Ag2Mg2In2TeSe5 [P1] by HSE (remark: doubtful) -> directionally averaged hole effective mass (harmonic mean) 0.814 m_e
HfZrRu2Sb2 [P-4m2] by HSEsol -> volume 20.1 Å³/atom
Nb5Mo [Cmmm], under uniaxial strain of -1.2% in the [010] direction by GGA-PBEsol -> volume 17.1 Å³/atom
CsInCl3 [R-3] by HSE -> calculated band gap 2.39 eV [experiment: CsInCl3 (charge-ordered distorted double perovskite, I4/m): optical gap 2.9 eV (300 K, optical absorbance in diamond anvil cell)]
Ag2GeSTe2 [Cmc21] by PET-OMat-S (machine-learned potential) -> polycrystalline shear modulus in the Voigt-Reuss-Hill approximation 10.69 GPa, Young's modulus (Voigt–Reuss–Hill average) 29.44 GPa, isotropic Poisson ratio (VRH) 0.377, polycrystalline longitudinal sound velocity 3.124 km/s, polycrystalline shear wave velocity 1.388 km/s, elastic-constant Debye temperature T_D 152.3 K
RbLaO2 [R-3m] by GGA-PBEsol -> electron effective mass 0.68 m_e
Cs2SnCl4IBr [I4mm] by PET-OMAD-S (machine-learned potential) -> polycrystalline shear wave velocity 1.239 km/s, elastic-constant Debye temperature T_D 126.8 K
Ag3AlB8 [P6/mmm], on the lattice of Mg3AlB8 by HSE -> calculated band gap 0.00 eV
BaIr2Pd [R3m] by vdW-DF-C09 (remark: doubtful: it includes the strain energy of another functional's geometry) -> E_f -0.09 eV/atom
K2HgSiS3Se [Cm] by PBEsol+D3 -> electron effective mass 0.24 m_e
CdIn2GeN4 [I-42m] by r²SCAN -> E_f -0.09 eV/atom
AgCd2InSe2S2 [Fmm2], in the NaCd2InSe2S2 lattice by r²SCAN (remark: without LO-TO splitting) -> highest phonon wavenumber at q = 0 (without LO–TO splitting) 277 cm⁻¹
cubic perovskite calcium ferrate(IV), in the SrFeO3 lattice by HSE (remark: without LO-TO splitting) -> highest phonon wavenumber at q = 0 (without LO–TO splitting) 541 cm⁻¹
barium hexafluoronickelate(IV) [R-3] by PBEsol+U -> calculated band gap 2.18 eV
Si2GeSn [Cm], -1% uniaxial strain along [010] by r²SCAN (remark: without LO-TO splitting) -> highest phonon wavenumber at q = 0 (without LO–TO splitting) 436 cm⁻¹
Pb5STe4 [R-3m] by GGA-PBEsol -> electron effective mass 0.12 m_e
Cr6AlGe [Pm-3], on the lattice of Mo6AlGe by GGA-PBEsol -> N(E) within ~0.2 eV of E_F 1.017 states/eV per atom
Pt2Cu3 [C2/m] by r²SCAN -> E_f -0.14 eV/atom
GeNb2SiSb2 [P-4m2] by GGA-PBEsol (remark: without LO-TO splitting) -> highest phonon wavenumber at q = 0 (without LO–TO splitting) 336 cm⁻¹
Mg3ZrIr4 [Im-3m] by HSE -> N(E) within ~0.2 eV of E_F 0.232 states/eV per atom
Ta6CN5 [Amm2] by r2SCAN+SOC -> volume 11.5 Å³/atom
BaGaGeF [P4/nmm] by SevenNet-0 (machine-learned potential) -> bulk elastic modulus 42 GPa
YAlO3 [P3m1], -3% biaxial strain in the (0001) plane by GAM -> strain-induced change in total energy 24.25 meV/atom, average of the two in-plane principal stresses (tension taken as positive) -9.927 GPa
BaCa4Te5 [C2/m] by AM05 -> calculated band gap 1.36 eV